Computed values

Compound  Space group  System  Theory  Remark  Result  measured
(001) V11Co surface  Immm, no. 71  thickness t = 18.4 Å  DFT-LDA  doubtful: it includes the strain energy of another functional's geometry  γ_surf 3.11 J m⁻²  -
CoNiAl12  P-1  -  r2SCAN meta-GGA  -  D_calc 3.475 g cm⁻³; average distance from each atom to its closest neighbor 2.531 angstrom; unit-cell parameter a 5.342 angstrom; b-axis lattice constant 5.450 angstrom; unit-cell edge length c 8.161 angstrom; average nearest-neighbor distance around Ni (CN = 10) 2.515 angstrom  -
(110) InSnI3 surface  C2/m, no. 12  thickness t = 4.3 Å  MACE-MPA-0+D3(BJ) (machine-learned potential)  -  γ_surf 0.19 J m⁻²  -
(001) K2TlBr3 surface  Immm, no. 71  thickness t = 20.9 Å  WC  -  calculated minimum direct band gap 3.534 eV  -
In4Al2As5Sb  P3m1, no. 156  neutral In_As defect (site 1 of 5), 36-site supercell, all Δμ = 0 relative to the elemental phases  MACE-MPA-0+D3(BJ) (machine-learned potential)  -  E_f 1.98 eV  -
InSnBi  P3m1  (11-20) surface, 6.8 Å film  HSE12s  -  electron work function 3.92 eV  -
Ga4TeSeS2  Pm, no. 6  nanosheet, 3L  GW (G0W0 from r2SCAN)  -  calculated band gap Eg 2.31 eV  -
(10-10) In3P2As surface  P6_3mc, no. 186  thickness t = 7.3 Å  HSEsol  -  calculated minimum direct band gap 1.622 eV  -
orthorhombic barium orthosilicate  Pnma, no. 62  vanadium substituting for silicon, on 1 of 4 sublattice sites  r2SCAN+rVV10  -  total magnetic moment per cell 1 μB; maximum spin magnetic moment on a single atom 0.716 μB  -
Ti6Ru5Ir  Immm, no. 71  -  DFT (PBEsol)  -  lowest zone-centre optic mode frequency (negative when imaginary) 133.0 cm^-1  -
In8Te2Se3S3  -  neutral Te vacancy (site 2 of 2) in a sheet, 32-atom cell  HSE06 hybrid DFT  doubtful  E_vac − E_CBM 4.59 eV  -
Ba3Ru4Ga4  I-42m, no. 121  -  HSE06 hybrid DFT  -  calculated energy separation between the highest filled and lowest empty states 0.000 eV  -
(100) AgCu3 surface  P4/nmm, no. 129  thickness t = 5.5 Å  PET-OMAD-S (machine-learned potential)  -  γ_surf 1.62 J m⁻²  -
La2Rh4AlGe3  P-4m2, no. 115  neutral Al_i defect, 30-site supercell, all Δμ = 0 relative to the elemental phases  rev-vdW-DF2  doubtful: it includes the strain energy of another functional's geometry  E_f 2.15 eV  -
1T-HfSe2  P-3m1  -  r2SCAN+D3(BJ)  -  unit-cell parameter a 3.744 angstrom; unit-cell edge length c 6.199 angstrom  a = 3.748 Å (CdI2 type)
In2AlSb3  P1, no. 1  Mg_Al defect, on 1 of 6 sublattice sites  DFT (PBEsol)  -  substitution energy -0.56 eV  -
Ag4Al5  I4/mmm  (100) surface, 12.8 Å film  PET-OMat-S (machine-learned potential)  -  γ_surf 0.77 J m⁻²  -
(11-20) Ti2FeCoSb2 surface  R3m, no. 160  thickness t = 8.2 Å  r2SCAN meta-GGA  -  maximum spin magnetic moment on a single atom 3.011 μB  -
MgGaVS3Se  Cm, no. 8  -  r2SCAN meta-GGA  -  average volume per atom 23.4 Å³ per atom  -
MgVO3  Cmcm  (010) surface, 20.3 Å film  r2SCAN meta-GGA  -  net magnetization 0.20 μB/atom  -
niobium metal  Fd-3m, no. 227  -  MACE-MPA-0 (machine-learned potential)  -  average volume per atom 19.0 Å³ per atom  Nb (Im-3m): volume 18.07 Å³/atom (diffraction)
KHSe3  P-1  (001) surface, 12.6 Å film  DFT (PBEsol)  -  film thickness measured between the outermost atomic centers 11.59 angstrom; shortest interatomic distance 1.487 angstrom  -
In2Ga4PAs5  Cm, no. 8  neutral V_As defect (site 2 of 5), 36-site supercell, all Δμ = 0 relative to the elemental phases  PBEsol+D3  doubtful: it includes the strain energy of another functional's geometry  E_f 3.27 eV  -
ZrGe  Cmcm  (010) surface, 5.0 Å film  r2SCAN meta-GGA  -  N(E) within ~0.2 eV of EF 0.459 states/eV per atom  -
HfPdSi  Pnma, no. 62  -  AM05  doubtful: it includes the strain energy of another functional's geometry  formation energy per atom -1.05 eV/atom  -
MgCdGe  F-43m, no. 216  -  r2SCAN meta-GGA  -  D_calc 5.267 g cm⁻³; average distance from each atom to its closest neighbor 2.778 angstrom; average nearest-neighbor distance around Mg (CN = 4) 2.778 angstrom; average nearest-neighbor distance around Cd (CN = 4) 2.778 angstrom  -
TaNi3  P63/mmc  Mo substituting for Ta, 1 in 6  HSEsol  -  N(E) within ~0.4 eV of EF 0.299 states/eV per atom  -
(0001) FeCuO3 surface  R-3, no. 148  thickness t = 9.1 Å  r2SCAN meta-GGA  not the ground state  maximum spin magnetic moment on a single atom 1.986 μB  -
V2TiO5  Cmcm, no. 63  -  HSE06 hybrid DFT  -  average volume per atom 11.3 Å³ per atom  -
SrNi2Si2N  I4/mmm, no. 139  neutral V_N defect, supercell size: 30 atoms  r2SCAN+rVV10  -  N(E) within ~0.4 eV of EF 0.425 states/eV per atom  -
(110) chalcopyrite GaAlAs2 surface  -  thickness t = 10.0 Å  HSE06 hybrid DFT  -  average distance from each atom to its closest neighbor 2.441 angstrom; film thickness measured between the outermost atomic centers 8.483 angstrom; shortest interatomic distance 2.418 angstrom  -
GdNiP  P6_3/mmc, no. 194  Se_P defect, on 1 of 12 sublattice sites  DFT (PBEsol)  -  N(E) within ~0.4 eV of EF 0.487 states/eV per atom; electron spin polarization in an energy window around EF 6.76 %; total magnetic moment per cell 86.07 μB; maximum spin magnetic moment on a single atom 7.022 μB  -